First-principles data

According to MACE-MPA-0 (machine-learned potential), Nb2VZn intermetallic (P4/mmm, #123) has a minimum optical phonon frequency ω_min at the Γ point (imaginary modes negative) of 83.70 cm^-1.
According to EV93, BeAu2SiS4 (I-4, #82) has a mean electronic dielectric constant ε∞ of 7.633 and a static refractive index n(0) averaged over directions of 2.763.
According to PET-OMAD-S (machine-learned potential), the lead cadmium tin sulfide Pb2CdSnS4 (Pmm2, #25) has a minimum optical phonon frequency ω_min at the Γ point (imaginary modes negative) of -34.65 cm^-1.
According to DFT (PBEsol), LaSO (Cmce, #64) has a volume of 18.9 Å^3/atom. In experiments on it, the volume is 19.43 Å³/atom (diffraction).
At the SevenNet-0 (machine-learned potential) level, Al8P4As3Sb (P3m1) (-2.25% uniaxial strain along [11-20]) shows a total energy per atom referenced to zero strain of 3.130 meV per atom and a stress along the uniaxial loading direction (positive for tension) of -1.924 GPa.
According to vdW-DF3-opt2, Y2ScInN4 (Pmmm) has a theoretical band gap Eg of 0.63 eV.
At the r2SCAN+D3(BJ) level, ZrPtSSe3 (P3m1, #156) (ε_biax = +1.5% in the (0001) plane) shows a volume of 23.3 Å^3/atom.
According to DFT (PBEsol), the tantalum ruthenium silicide TaRu5Si4 (P4/mmm, #123) (ε_biax = -0.75% in the (110) plane) has a volume of 12.8 Å^3/atom.
At the DFT (PBEsol) level, GaInNAs (Pmn21, #31) (ε_biax = -3% in the (001) plane) shows a volume of 18.1 Å^3/atom.
At the DFT (r2SCAN) level, the manganese tungsten silicide Mn3W3Si2 (R32, #155) shows a volume of 12.8 Å^3/atom.
According to hybrid DFT (HSE06), ZrGe5N8 (R-3m, #166) has a theoretical band gap Eg of 2.14 eV.
According to DFT (r2SCAN), the magnesium cadmium zinc selenide MgCdZn2Se4 (P-42m, #111) has a unit cell dimension a of 5.823 Å, a lattice constant c of 5.911 Å, a volumetric mass density of 4.833 g/cm3 and a mean NN distance of 2.504 Å.
According to SOGGA, the strontium phosphide SrP (C2/m, #12) has a theoretical band gap Eg of 0.00 eV.
At the G0W0+BSE level, Ca2Y4SO7 (R3m) (on the lattice of Ca2In4SO7) shows an index of refraction n at a wavelength of 589 nm accounting for electron-hole attraction of 1.996.
At the DFT (r2SCAN) level, the palladium silicide Pd4Si (Cmmm, #65) shows a volume of 15.2 Å^3/atom.
At the SevenNet-l3i5 (machine-learned potential) level, the magnesium zinc scandium oxide MgZn2Sc2O6 (R3m, #160) shows an elastic stiffness coefficient c44 of 47.70 GPa, a νH of 0.332, a polycrystalline longitudinal sound velocity of 7.118 km s⁻¹, a polycrystalline shear wave velocity of 3.571 km s⁻¹ and a Debye characteristic temperature from elastic data of 512.9 K.
At the PET-OMat-S (machine-learned potential) level, In4GaAs2Sb3 (R3m) (remark: without LO-TO splitting) shows a highest optical phonon frequency at Γ of 202 cm^-1.
At the DFT (r2SCAN) level, BaSrBi2S5 (Cm) (+2.4% shear strain between [100] and [010]) shows a static dielectric constant κ of 52.7.
At the r2SCAN+SOC level, Cu3Ge (Pm-3m) shows a DOS near EF (about ±0.4 eV) of 0.295 states/eV per atom.
At the DFT (r2SCAN) level, wolframite-type MgWO4 (P2/c, #13) (+3.38% [100]/[010] shear strain) shows a minimum optical phonon frequency ω_min at the Γ point (imaginary modes negative) of 99.15 cm^-1, a mean electronic dielectric constant ε∞ of 4.092 and a static refractive index n(0) averaged over directions of 2.023. As measured, unstrained MgWO4 (P2/c) has a refractive index of 2.167 (at 1064 nm, greatest principal value, prisms).
At the hybrid DFT (HSE06) level, Mg3Au2Zn intermetallic (P4/mmm, #123) (remark: doubtful: it includes the strain energy of another functional's geometry) shows a ΔEf of -0.42 eV per atom.
According to r2SCAN+D4, the strontium gallium oxide SrGa4O7 (C2/c, #15) (uniaxially strained by -0.8% along [001]) has a total energy per atom referenced to zero strain of 0.413 meV per atom and a stress along the uniaxial loading direction (positive for tension) of -1.165 GPa.
At the HSEsol level, NiPt5Cu4Ga2 intermetallic (C2/m, #12) shows a volume of 13.1 Å^3/atom.
According to AM05, InNiSn intermetallic (P42/mmc, #131) has a DOS near EF (about ±0.2 eV) of 0.441 states/eV per atom.
According to DFT (PBEsol), LaYAg2 (P4/mmm) has a ΔEf of -0.28 eV per atom.
At the PET-MAD-S 1.6 (machine-learned potential) level, KCa2InCl6 (R3) shows an elastic stiffness coefficient c44 of 12.38 GPa, a νH of 0.325, a polycrystalline longitudinal sound velocity of 3.862 km s⁻¹, a polycrystalline shear wave velocity of 1.965 km s⁻¹ and a Debye characteristic temperature from elastic data of 211.1 K.
At the HSE06+D3(BJ) level, 3R-WSe2 (R3m) (+0.5% biaxial strain in the (0001) plane) shows a theoretical min. direct gap of 2.190 eV, a total energy per atom referenced to zero strain of 0.732 meV per atom and an average in-plane stress (σxx + σyy)/2 (tensile > 0) of 1.337 GPa. In experiments on unstrained WSe2 (P63/mmc), the smallest direct gap is 1.69 eV (0 K, reflectance of the A exciton).
According to DD-r2SCANH, In3Al4P4As3 (R3m, #160) has a theoretical min. direct gap of 1.980 eV.
According to PET-MAD-S 1.6 (machine-learned potential), the niobium molybdenum carbide Nb7MoC4 (P3m1, #156) has a ΔEf of -0.55 eV per atom.
According to MACE-MPA-0 (machine-learned potential), cubic SrNbO3 has a frequency of the highest optical mode at Γ in the computed cell of 704.6 cm^-1.
According to DFT (r2SCAN), Mn3Zn2Al intermetallic (Cmmm, #65) has a volume of 13.7 Å^3/atom.
At the r2SCAN+D3(BJ) level, laitakarite (Bi4Se3) (R-3m, #166) (under uniaxial strain of -4.5% in the [1-100] direction, other dimensions fixed) shows a total energy per atom referenced to zero strain of 16.19 meV per atom and a stress along the uniaxial loading direction (positive for tension) of -3.891 GPa.